First-principles data

Within DFT-LDA, rhombohedral PbLa₂TiO₆ (space group R32) (under 6 GPa) is found to have a directional harmonic mean hole mass ⟨1/m_h*⟩⁻¹ of 1.957 m₀. Within PET-OMat-S (machine-learned potential), tetragonal MnFePtNi (space group P4mm) is found to have an elastic stiffness c44 of 97.20 GPa, a Poisson's ratio (Voigt–Reuss–Hill average) of 0.315, a polycrystalline longitudinal elastic wave velocity v_l of 4.910 km/s, a transverse sound velocity v_t of the polycrystalline aggregate of 2.552 km/s and a Θ_D (elastic) of 360.3 K. tetragonal AlNbCo₆ (space group P4/mmm) was studied in SevenNet-l3i5 (machine-learned potential), where its cell volume per atom equals 11.8 Å³ per atom. Within DFT-LDA, tetragonal CdZnTe₂ (space group P4̄m2) is found to have a formation energy from the elements of -0.39 eV/atom. trigonal Pb₂Zn₂SeSTe₂ (space group P3m1) was studied in rSCAN (remark: doubtful: the cell isn't fully relaxed), where its formation energy from the elements equals -0.50 eV/atom. Within PBE+D3, monoclinic Ga₃AlO₆ (space group Cm) (uniaxial strain ε = -3.6% along [010]) is found to have a calculated minimum direct band gap of 2.681 eV. Measurements on Al0.5Ga1.5O3 (alloy, monoclinic beta, C2/m) find a band gap of 5.15 eV (film, XPS energy loss onset). TaPt4S10 (space group C2/m) (-3% biaxial strain in the (100) plane, other dimensions held) was studied in PBE+D3(BJ), where its elastic strain energy equals 19.34 meV per atom and its avg. in-plane stress (+ = tension) equals -5.899 GPa. Within WC, tetragonal MoCoNiSi₆ (space group I4mm) is found to have a calculated VBM–CBM gap of 0.00 eV. Within DFT (PBE), rhombohedral Sc₃AlN₄ (space group R3̄m) (uniaxially strained by -1.5% along [112̄0], zero transverse strain) is found to have a calculated VBM–CBM gap of 0.23 eV. Within GLLB-SC, Si2GeN4 (space group P21/m) is found to have a CBM effective mass of 0.41 m₀. orthorhombic CoNiGeSi (space group Pmm2) was studied in DFT-LDA, where its calculated VBM–CBM gap equals 0.00 eV. Within DFT (PBE), LaLuO3 (space group C2/m) (+1.5% uniaxial strain along [010]) is found to have a unit-cell parameter a of 13.33 angstrom, a lattice constant b of 3.898 angstrom, a c lattice constant of 6.387 angstrom, a density of 8.054 g/cm3, an average nearest-neighbor distance ⟨d_NN⟩ of 2.250 angstrom and a shortest Lu–neighbor distance in the first coordination shell of 2.108 angstrom. trigonal CoCu (space group P3m1) (+1% equibiaxial strain in (0001)) was studied in DFT (PBE), where its total magnetic moment per atom equals 0.81 μB per atom. Within TASK, InGaAlP3 (space group P3m1) is found to have a calculated minimum direct band gap of 2.183 eV. rhombohedral InGa₃P₄ (space group R3m) (+1.6% equibiaxial strain in (112̄0)) was studied in DFT (PBE), where its directional harmonic mean hole mass ⟨1/m_h*⟩⁻¹ equals 0.213 m₀. tetragonal Ni₃Fe (space group I4/mmm) (uniaxial strain ε = -0.75% along [110]) was studied in MACE-MPA-0 (machine-learned potential), where its cell volume per atom equals 11.1 Å³ per atom. Measurements on unstrained Ni3Fe (Pm-3m) find a volume of 11.14 Å³/atom (diffraction).